Simulation summary

Zr3Cu4Ga2 (P-62m) | GGA-PBEsol | enthalpy of formation -0.39 eV/atom
ordered Hf0.75Zr0.25O2 (P1, no. 1), (001)-plane biaxial strain: +1.5%, cell clamped out of plane | optB88-vdW | calculated E_gap 4.06 eV
WNbSe3S, 2D sheet, in-plane strain: +0.8%, biaxial | CHGNet 0.3.0 (machine-learned potential) | strain energy 1.444 meV per atom | mean normal membrane stress (tension positive) 0.838 N/m
HfTi2MnO6 (R3, no. 146) | GGA-PBEsol (remark: doubtful) | volumetric mass density 6.410 g/cc | ⟨d_NN⟩ 2.007 Å | cell length a 5.203 Å | lattice constant c 14.09 Å | ⟨d⟩ from the Hf site to its 6 NNs 2.102 Å
ferroelectric LiNbO3 (R3c) | MACE-MPA-0 (machine-learned potential) | ΔE (vs. C2/m phase) -46.37 meV per atom
zirconium(IV) selenide (ZrSe2) (P-3m1, no. 164), -2% [1-100] uniaxial strain | MACE-MPA-0+D3(BJ) (machine-learned potential) | strain energy 3.236 meV per atom | axial stress under uniaxial loading (tensile positive) -2.134 GPa
Mo2HfN3 (P-3m1, no. 164) | SevenNet-l3i5 (machine-learned potential) | bulk modulus B_0 339 GPa
ordered ScIn0.5Al0.5O3 (R3, no. 146) | SevenNet-0 (machine-learned potential) | enthalpy of formation -2.90 eV/atom
MoTiN2 (P-3m1, no. 164) | PET-OMat-S (machine-learned potential) | volume per atom 9.9 Å^3/atom
In2CuGeO6 (P-6m2, no. 187), (11-20) biaxial strain, ε = -1.5% | PBEsol+D3(BJ) | density of states within about 0.2 eV of the Fermi energy 0.196 states/eV per atom
MoO3-II (P21/m) | r2SCAN meta-GGA (remark: doubtful: it includes the strain energy of another functional's geometry) | enthalpy of formation -2.03 eV/atom [experiment: MoO3 (orthorhombic, Pnma): formation enthalpy -745 kJ/mol (298 K)]
titanium(II) oxide (TiO) (P63/mmc, no. 194) | GFN1-xTB (tight binding) | volume per atom 10.0 Å^3/atom [experiment: TiO (Fm-3m): volume 9.89 Å³/atom (diffraction)]
Zr2NbO6 (P-3m1, no. 164) | GGA-PBEsol | density of states within about 0.2 eV of the Fermi energy 0.705 states/eV per atom | isotropic shear modulus μ (Hill approximation) 96.85 GPa | VRH Young's modulus 258.7 GPa | elastic stiffness coefficient c11 390.7 GPa | elastic stiffness coefficient c12 178.4 GPa | elastic stiffness coefficient c13 222.2 GPa
MnBO3 (R-3, no. 148) | MACE-MPA-0 (machine-learned potential) | frequency of the lowest Γ-point optical mode (negative values denote imaginary frequencies) 180.2 cm⁻¹
germanium(II) selenide (GeSe), 2D sheet, in-plane strain: +1.5%, biaxial | RPBE (remark: doubtful: it relaxed to a cell whose proportions differ from the given one's by over 8%) | frequency of the lowest Γ-point optical mode (negative values denote imaginary frequencies) 55.49 cm⁻¹
SrCdO2 (P4/mmm), on the lattice of CaCdO2 | GGA-PBEsol | ⟨d_NN⟩ 2.359 Å | ⟨d⟩ from the Sr site to its 6 NNs 2.363 Å
ZrCuBaO4 (I4mm, no. 107) | MACE-MPA-0 (machine-learned potential) | enthalpy of formation -2.37 eV/atom
B3Al2P3As2 (Imm2, no. 44) | GGA-PBEsol | volumetric mass density 3.497 g/cc | ⟨d_NN⟩ 2.104 Å | cell length a 3.459 Å | unit-cell edge length b 3.492 Å | lattice constant c 25.88 Å | ⟨d⟩ from the B site to its 4 NNs 2.061 Å
Co3RuSi8 (R-3m, no. 166) | GGA-PBE | volume per atom 13.4 Å^3/atom
ordered In1.5Al1.5N2P (P3m1, no. 156), at a pressure of 6 GPa | MS2 | density of states within about 0.4 eV of the Fermi energy 0.073 states/eV per atom
SnVSe4 (P3m1, no. 156), (0001) biaxial strain, ε = -3% | PBE+D3(BJ) | cell length a 3.535 Å | lattice constant c 12.18 Å | volumetric mass density 6.115 g/cc | ⟨d_NN⟩ 2.588 Å | smallest first-neighbour distance of selenium 2.519 Å | first-shell Se bond distance (max.) 2.656 Å
WSSe, 2D sheet, in-plane strain: +2%, biaxial | SCAN | strain energy 12.37 meV per atom | mean normal membrane stress (tension positive) 3.234 N/m
wurtzite zinc monosulfide, -0.5% [0001] uniaxial strain | HSE06@PBE | calculated E_gap 3.25 eV [experiment: unstrained ZnS (2H, P63mc): band gap 3.91 eV (2 K, gap at Gamma)]
Cu6S3SeTe2 (P3m1) | GGA-PBE | volumetric mass density 5.468 g/cc | ⟨d_NN⟩ 2.343 Å | cell length a 3.795 Å | lattice constant c 19.76 Å | ⟨d⟩ from the Cu site to its 4 NNs 2.387 Å